Computed values

1. Ga2TeSe [R3m], at 2 GPa: HSE06@PBE calculated energy gap 0.64 eV; vs measured: GaTe0.5Se0.5 (alloy, monoclinic, C2/m): band gap = 1.8 eV (nanostructure, photoluminescence)
2. C₃Ge₂Pb₅ [R3m]: PBE volume 22.5 Å³/atom
3. MgCd2S2Se [P3m1]: vdW-DF-cx (remark: without LO-TO splitting) highest Γ-point phonon frequency 353 1/cm
4. ReS₂Se₂Ta [P-6m2]: WC electronic density of states near the Fermi level (within about 0.2 eV) 0.749 states/eV per atom
5. stannite Cu₂GeHgS₄ [I-42m], +0.75% [110] uniaxial strain: r2SCAN length of lattice vector a 5.530 angstrom, unit cell dimension c 10.44 angstrom, density ρ 5.498 g cm⁻³, ⟨dNN⟩ 2.305 angstrom, shortest Ge–X distance (X in the first shell) 2.253 angstrom, maximum distance from Ge to its first-shell neighbors 2.255 angstrom; vs measured: unstrained Cu2GeHgS4 (stannite, I-42m): a = 5.49, c = 10.55 Å (300 K), density = 5.53 g/cm³ (300 K, X-ray)
6. Na2Hf3Cl8 [R3m]: HSEsol calculated energy gap 1.03 eV
7. intermetallic IrCo₂NiAl₄ [Pmm2]: r2SCAN electronic density of states near the Fermi level (within about 0.2 eV) 0.258 states/eV per atom, spin polarization near the Fermi level 36.89 %, largest on-site spin moment 0.899 μ_B
8. rock-salt SY: LDA total DOS at the Fermi energy 0.437 states/eV per atom, ⟨vF⟩ 9.082 10⁵ m/s
9. B4 OZn: GW (G0W0 from PBE) calculated smallest direct gap 2.039 eV; vs measured: band gap = 3.2 eV (wurtzite)
10. Li3Zr2Ir3B [R3m]: LDA electronic density of states near the Fermi level (within about 0.2 eV) 0.578 states/eV per atom
11. IrCoGe₂ (iridium cobalt germanide) [P2₁]: PBE bulk modulus 107 GPa
12. AlGa₅Se₆ (aluminum gallium selenide), 2D sheet, biaxial strain ε∥ = -1.5%: HSE06@PBE (remark: doubtful) E_vac − E_CBM 3.25 eV
13. BiSbTe3 [Pmc21]: HSE06@PBE calculated energy gap 0.70 eV
14. HfSi5C6 [P3m1]: GW (G0W0 from PBE) calculated smallest direct gap 1.742 eV
15. ZnIn2S4 [I-4], on the lattice of ZnGa2S4: PBE+D3 calculated energy gap 1.55 eV; vs measured: unstrained ZnIn2S4 (phase not stated): band gap = 2.59 eV
16. CuF₄Sb [Cmmm]: PET-MAD-S 1.6 (machine-learned potential) volume 14.9 Å³/atom